C8H19AlCl2N2 (P21): calculated and measured properties

Volume. Calculations give 9.33 Å³/atom with r2SCAN+rVV10, 8.668 Å³/atom with DFT-LDA, 9.511 Å³/atom with HSE06+D3, 9.286 Å³/atom with SevenNet-l3i5+D3(BJ) (machine-learned potential) and 9.345 Å³/atom with rVV10. In the lab it is 9.81 Å³/atom (100 K, diffraction).